First-principles data

HSEsol predicts that DyFeO$_3$ (Pnma, no. 62) has an ε(0) of 24. When it is measured, the static permittivity is 24.2 (along b, 2 K, LCR meter at 27 kHz).
PBE+D3 predicts that pyrochlore-type La$_2$Zr$_2$O$_7$ has a V/N of 14 Å³/atom. When La2Zr2O7 (Fd-3m) is measured, the volume is 14.35 Å³/atom (diffraction).
DFT (PBE) gives CuFeSe$_2$ (P-42m, no. 111) a local spin moment on Fe of 2.77 μ_B.
AM05 gives AlB2-type TaB$_2$ (P6/mmm, no. 191) an E$_{form}$ of -0.7 eV atom⁻¹. In the lab, it shows a formation enthalpy of -189 kJ/mol (at 298 K, by fluorine bomb calorimetry).
HSE06 hybrid DFT gives chalcostibite CuSbS$_2$ (Pnma, no. 62) an E$_{form}$ of -0.3 eV atom⁻¹. When it is measured, the formation enthalpy is -126.9 kJ/mol, or -0.3288 eV/atom (powder, 298 K, EMF with a Cu+ solid electrolyte).
vdW-DF3-opt2 gives Zn$_2$MoO$_4$(TeO$_3$) (P2$_1$, no. 4) a calculated minimum direct band gap of 3.35 eV.
DFT (PBE) gives NiAs-type NiS a lattice constant a of 3.450 Å and a unit cell dimension c of 5.190 Å. Measurements on it find a = 3.42, c = 5.3 Å (β, B8).
HSE06 hybrid DFT gives ferberite (FeWO$_4$) (r2SCAN+U relaxed structure) a calculated energy band gap of 2.2 eV.
SCAN gives CaC$_2$ (I4/mmm, no. 139) an E$_{form}$ of -0.1 eV atom⁻¹. When CaC2 (I4/mmm) is measured, the formation enthalpy is -62.7 kJ/mol (298 K).
r2SCAN+rVV10 predicts that L12 Mn$_3$Ir has a magnetization M of 0.9 μ_B/atom.
HSE06 hybrid DFT gives GaAs an ε(0) of 13. As measured, it has a static permittivity of 13.1 (cubic).
optB88-vdW predicts that Zr$_2$Ga (I4/mcm, no. 140) has a lattice constant a of 6.694 Å and a unit cell dimension c of 5.438 Å. Experimentally, it has a = 6.708, c = 5.437 Å (diffraction).
revPBE gives spinel ZnCo$_2$O$_4$ an E$_{form}$ of -1.1 eV atom⁻¹.
r2SCAN+D4 gives antifluorite K$_2$Se a calculated energy band gap of 2.6 eV.
HSE06 hybrid DFT gives scheelite-type PbWO4 (I41/a) an elastic tensor component C$_{33}$ of 93.2 GPa, an elastic tensor component C$_{44}$ of 23.4 GPa and an elastic tensor component C$_{66}$ of 36.0 GPa.
HSE06+D3 predicts that L12 Cu$_3$Au has a lattice constant a of 3.693 Å. As measured, it has a = 3.749 Å (Cu3Au I, single crystal, 298 K, X-ray diffraction).
HSEsol predicts that antifluorite Mg2Ge (Fm-3m) has an E$_{form}$ of -0.3 eV atom⁻¹. When it is measured, the formation enthalpy is -115 kJ/mol (298 K, derived from thermodynamic data).
revTPSS predicts that B20 PtAl has a lattice constant a of 4.868 Å. Experiment gives it a = 4.866 Å (FeSi type).
r2SCAN0 gives Ba$_3$Dy$_2$P$_4$S$_{16}$ (Pbcn, no. 60) a V/N of 25 Å³/atom. When it is measured, the volume is 24.72 Å³/atom (293 K, diffraction).
DFT (PBEsol) gives hcp Cd (P63/mmc) a bulk elastic modulus of 58 GPa. In experiments on it, the bulk modulus is 46.7 GPa (300 K).
HSE06 hybrid DFT predicts that Cs3As (P63cm) has a V/N of 49 Å³/atom. Measurements on it find a volume of 46.77 Å³/atom (293 K, diffraction).
r2SCAN+D4 gives Cs2CuNbSe4 (Fddd) a lattice constant a of 5.784 Å, a lattice constant b of 14.604 Å and a unit cell dimension c of 25.528 Å. Measurements on it find a = 5.804, b = 14.486, c = 25.418 Å (293 K, diffraction, on the paper's own axes).
rev-vdW-DF2 gives EuMnO3 (Pnma) a calculated energy band gap of 0.0 eV.
RPBE gives ErFeO3 (Pnma) (remark: of the electrons alone, at long wavelengths) a refractive index of 3.17 and a birefringence of 0.172.
r2SCAN0 gives inverse spinel MgIn$_2$S$_4$ (Imma, no. 74) a calculated minimum direct band gap of 3.07 eV.
r2SCANh gives danburite (CaSi$_2$B$_2$O$_8$) a lattice constant a of 8.024 Å, a lattice constant b of 7.719 Å and a unit cell dimension c of 8.753 Å. In experiments on it, a = 8.038, b = 8.752, c = 7.73 Å (danburite (orthorhombic Pnam), 300 K, Pnam setting, X-ray diffraction, on the paper's own axes).
r2SCANh predicts that rock-salt UN (remark: in its own antiferromagnetic order) has a magnetization M of 0.0 μ_B/atom.
LAK gives Ca(OH)$_2$ (P-3m1, no. 164) (remark: without LO-TO splitting) a highest-frequency Γ mode without LO–TO splitting of 3807 cm-1. In the lab, it shows a highest zone-centre phonon of 3637 cm⁻¹ (portlandite, powder, FTIR).
DFT (PBE) predicts that Gd2CuO4 (I4/mmm) has a V/N of 13 Å³/atom. In experiments on it, the volume is 12.75 Å³/atom (diffraction).
r2SCAN+D4 predicts that A15 Cr$_3$Ir has a lattice constant a of 4.697 Å. As measured, it has a = 4.685 Å (experimental value quoted from ICSD 102780).
DFT-LDA gives cubic perovskite CsCaCl3 (Pm-3m) an E$_{form}$ of -2.5 eV atom⁻¹.
CAM-B3LYP gives phenacite-type Zn$_2$GeO$_4$ (at the r2SCAN geometry) a calculated minimum direct band gap of 7.19 eV. Experiment gives it a band gap of 4.4 eV (powder, diffuse reflectance).